DFT results

* 1T-palladium ditelluride, (0001) biaxial strain, ε$_∥$ = +2.4%, ε$_⊥$ = 0: PET-MAD-S 1.6 (machine-learned potential) softest optical mode frequency at q = 0 (negative if unstable) 76.35 cm^-1
* RhCuAl$_2$ intermetallic [P4/mmm, No. 123]: PBEsol softest optical mode frequency at q = 0 (negative if unstable) 133.2 cm^-1, e-ph resistivity at 300 K (I ∥ ab) 11.31 μΩ-cm, phonon contribution to the c-axis resistivity at 300 K 8.777 μΩ-cm, conduction-electron mean free path at 300 K 16.48 nm
* ZrTaC2 [P-6m2]: PW91 formation energy from the elements -0.69 eV per atom
* Al$_2$Mo intermetallic [P4/mmm, No. 123]: PBEsol near-Fermi-level density of states (DOS, window half-width ≈ 0.4 eV) 0.455 states/eV per atom, G$_{Hill}$ 57.03 GPa, Young's modulus (Voigt–Reuss–Hill average) 147.4 GPa, highest Γ-point phonon frequency of the simulation cell 409.8 cm^-1, Poisson's ratio from the Hill-averaged bulk and shear moduli 0.292, longitudinal sound speed in the polycrystalline material 6.620 km s⁻¹
* barium monogermanide [Cmcm, No. 63]: PBEsol near-Fermi-level density of states (DOS, window half-width ≈ 0.2 eV) 0.327 states/eV per atom, ⟨v$_F$⟩ 3.564 10⁵ m/s, direction-averaged Drude plasma frequency 2.061 eV, orientation-averaged ρλ product 50.33 10⁻¹⁶ Ω m²
* diamond cubic elemental silicon [Fd$\bar{3}$m, No. 227], under an applied pressure of 6 GPa: spline MEAM (force field) mean atomic volume 18.7 A^3/atom [experiment: Si (Fd-3m) at ambient pressure: volume = 20.02 Å³/atom (298 K, diffraction)]
* HfNbCN [P3m1]: MACE-MPA-0 (machine-learned potential) (remark: without LO-TO splitting) highest phonon wavenumber at q = 0 (without LO–TO splitting) 615 cm^-1
* CdZnTe$_2$ (cadmium zinc telluride) [R3m, No. 160]: PBE conduction-band effective mass 0.06 m₀